monoclinic TiSnO₄ (space group P2/c, No. 13) / HSE06 / computed bandgap 4.42 eV
hexagonal GaZr₄N₃ (space group P6₃/mmc, No. 194) / r2SCAN / crystal density 7.03 g/cm3 / E_hull (compound itself excluded from the hull) 33 meV/atom / cohesive energy of the solid 6.60 eV/atom / DOS(E_F) 0.24 per eV per atom
DyRhSb (space group Pnma), (210) surface / r2SCAN / surface formation energy 1.21 J m-2
tetragonal YTi₄N₄ (space group I4/m, No. 87) / r2SCAN / cell volume per atom 11.6 A^3/atom
rhombohedral magnesium phosphate (space group R3̄m, No. 166) / r2SCAN / net spin moment 0.00 μB/atom
LaBi3O4Br4 (space group Amm2) / r2SCAN+rVV10 / shear modulus 28 GPa / modulus of elasticity 69 GPa
BaMg6Zn2 (space group P4/mmm), (112) surface / r2SCAN (remark: on (112), next to Ba, Mg and Zn) / r²SCAN co-adsorption energy of adjacent H₂ fragments -0.54 eV
BiSiTe3 (space group R-3) / r2SCAN+rVV10 / ΔE_f -0.22 eV/atom
CaSnF6 (space group R-3) / a hybrid's calculation of manganese's light (HSE06 ΔSCF on r2SCAN+U's structure, scaled to measurement) / Mn²⁺ photoluminescence (PL) energy 2.349 eV
ω-zirconium, (112̄0) facet / r2SCAN / E_vac − E_F 4.19 eV [expt.: Zr (P63/mmc): work function 4.1 eV (thermionic emission)]
hexagonal Sc₃Rh₂In₃ (space group P6̄2m, No. 189) / r2SCAN+rVV10 / shear modulus 45 GPa / modulus of elasticity 117 GPa
hexagonal La₂Si₃O₉ (space group P6₃/m, No. 176), (101̄0) facet / r2SCAN / ionization energy 6.25 eV
orthorhombic TmAu (space group Cmcm, No. 63) / r2SCAN / ΔE_f -1.01 eV/atom
LaMgAl4 (space group P6/mmm) / r2SCAN, from the Fermi surface / mean plasma energy ħω_p 4.38 eV
Ti5Si (space group R32), interstitial He / r2SCAN / binding energy (BE) of one additional He atom -2.76 eV / ΔV on adding one He atom 19.1 Å^3 / net cell magnetic moment change ΔM for one added He atom 0.00 μ_B
orthorhombic Rb₃TaO₄ (space group Pnma, No. 62) / DD-RSH-CAM with spin-orbit coupling / computed DD-RSH-CAM minimum direct gap minus fundamental gap 0.03 eV
orthorhombic Zr₃WN₆ (space group Cmc2₁, No. 36) / r2SCAN / optical permittivity ε_opt 8.71 / frequency of the lowest Γ-point optical mode 88 1/cm / top of the phonon spectrum at Γ with the LO–TO correction applied 946 1/cm
tetragonal Li₄OI₂ (space group I4/mmm, No. 139) / HSE06 / computed bandgap 5.42 eV
tetragonal ordered Mg₀.₂Zn₀.₈S (space group I4̄, No. 82), ion: Mn2+, site: Zn / r2SCAN+U, scaled to measurement / r²SCAN+U emission energy E_em of Mn²⁺ 2.216 eV
orthorhombic Zr₁₅Fe₁₆Co₁₆ (space group Imm2, No. 44), non-spin-polarized / r2SCAN / crystal density 8.35 g/cm3 / cohesive energy of the solid 4.93 eV/atom / DOS(E_F) 1.121 per eV per atom
BiCuTe2 (space group Pnma) / r2SCAN+D4 / cell volume per atom 29.9 A^3/atom
Ruddlesden–Popper NaNdTiO₄ (space group P4/nmm, No. 129), (001) facet / the study of adsorption in HSE06+D4 (starting from r2SCAN's structures) / energy of adsorption of OH from the D4-corrected HSE06 hybrid functional 2.32 eV
cubic Zr₄BC₃ (space group Pm3̄m, No. 221) / r2SCAN / net spin moment 0.00 μB/atom
NbWS4 (space group Pm) / r2SCAN+D4 / exfoliation energy per unit area 21.3 meV/Å² / exfoliation energy without dispersion correction 5.79 meV/Å²
C15 YIr₂ / r2SCAN / NH₃ adsorption energy (r2SCAN) -1.27 eV / E_ads(H₂O) − E_ads(NH₃) (r2SCAN) 0.034 eV
monoclinic Ag₂MgGeO₄ (space group Pc, No. 7), carriers: holes / HSE06 with spin-orbit coupling where it matters, at 300 K / HSE06 density-of-states hole mass m_dh 8.35 m0
cubic Ba₂SrTeO₆ (space group Fm3̄m, No. 225) / derived from HSE06, and from the study of self-trapping (r2SCAN, with the carrier's self-interaction removed), with any spin-orbit correction / computed E_g (incl. any SOC shift) − small electron polaron level depth 3.01 eV
tetragonal CdSnSb₂ (space group I4̄2d, No. 122), Fe at an interstitial site (Feᵢ) / the study of a defect (r2SCAN+rVV10, against HSE06's band edges) / formation energy of the defect with the Fermi level at mid-gap, under growth conditions that favour it 1.87 eV / interstitial formation energy at mid-gap (elemental reference) 1.87 eV
tetragonal Ba₆Al₂O₈(O₂) (space group I4/m, No. 87), neutral O-site vacancy (VO) / r2SCAN / total magnetic moment change ΔM upon vacancy formation 0.00 μ_B
orthorhombic KSn₃As₃ (space group Pnma, No. 62) / r2SCAN+rVV10 / ΔE_f -0.32 eV/atom
Ruddlesden–Popper Sr₄Ti₃O₁₀, Na at the Sr position (NaSr) / the study of a defect (r2SCAN, against HSE06's band edges, with one trapped carrier's self-interaction removed) / formation energy of the defect with the Fermi level at mid-gap, under growth conditions that favour it 0.28 eV
α-strontium metasilicate (space group C2/c, No. 15), against: InP / G0W0 from r2SCAN / computed E_g^G₀W₀ 7.85 eV